DFT results

Crystal, Symmetry, System, Functional, Volume [Å³/atom], measured
Ti2NbW3N6, "R3, no. 146", -, r2SCAN+SOC, 10.0, -
AuAsTe4, "C2/m, no. 12", pressure: 4.5 GPa, HSE, 25.0, -
SiSn, "P-6m2, no. 187", under biaxial strain of +0.8% in the (0001) plane, LDA, 26.5, -
Cs2Cu2SSe, Amm2, -, MACE-MPA-0+D3(BJ) (machine-learned potential), 33.9, -
W3Mo, "Ama2, no. 40", -, GGA-PBEsol, 15.8, -
BaCu2Al, "R-3m, no. 166", -, LDA, 21.4, -
ZrV3C4, "Pmm2, no. 25", -, GGA-PBEsol, 12.2, -
Nb2Mo, "P4/mmm, no. 123", -, HSE, 16.9, -
ZnTl2SnAs4, "I-42m, no. 121", -, r2SCAN+SOC, 27.7, -
ZrNb2C2, Immm, -, HSEsol+SOC, 13.7, -
epsilon-InSe, -, -, r2SCAN+rVV10, 29.4, -
HfTiSi2S8, I-4m2, -2.25% uniaxial strain along [100], GGA-PBEsol, 19.4, -
BeHgZn2Te4, "P-4m2, no. 115", -, GGA-PBEsol, 27.9, -
W2IrNi, "P4/mmm, no. 123", -, r²SCAN, 14.1, -
Rh3Ir, Pm-3m, -1.5% uniaxial strain along [001], HSE, 13.5, -
Zr4PdZn, "P4/mmm, no. 123", -, PET-OMat-S (machine-learned potential), 20.4, -
Heusler FeCo2Ga, -, under biaxial strain of +0.8% in the (001) plane, mBEEF, 11.4, unstrained FeCo2Ga (Fm-3m): volume 11.80 Å³/atom (diffraction)
AsSeCl, "P3m1, no. 156", -, LDA, 22.6, -
NbW2S4Te2, "Cm, no. 8", pressure: 1.5 GPa, HSE06+D3(BJ), 18.7, -
Nb4GeC2Sb, "P-6m2, no. 187", -, GGA-PBEsol, 14.8, -
LaInSi2, "P-3m1, no. 164", under biaxial strain of -1.5% in the (11-20) plane, PET-OMAD-S (machine-learned potential), 22.5, -
CrB4, "Immm, no. 71", -, r²SCAN, 7.4, "volume 7.48 Å³/atom (293 K, diffraction)"
Ba2CaSb2, "P-3m1, no. 164", -, vdW-DF-cx, 40.1, -
Sc2InYN4, "C2/m, no. 12", -, GGA-PBEsol, 12.3, -
BaZnO2, "Cmcm, no. 63", -, GGA-PBEsol, 15.1, BaZnO2 (P3121): volume 16.84 Å³/atom (diffraction)
Pb2Hg4STe5, "P3m1, no. 156", -, LDA, 34.9, -
MgHg4Se4Te, I-4m2, +3.6% biaxial strain in the (001) plane, HISS+SOC, 29.6, -
Ca6SiGeO2, Imm2, -, r²SCAN, 20.8, -
La5C, "R-3m, no. 166", -, r2SCAN+D3(BJ), 31.9, -
Mg3ZnCd2Cl6, "C2/m, no. 12", -, HSE, 30.1, -
Rb2PdCuF6, Fm-3m, -, r²SCAN, 14.6, -
TiTaCr4, "F-43m, no. 216", -, MS-PBEl, 13.3, -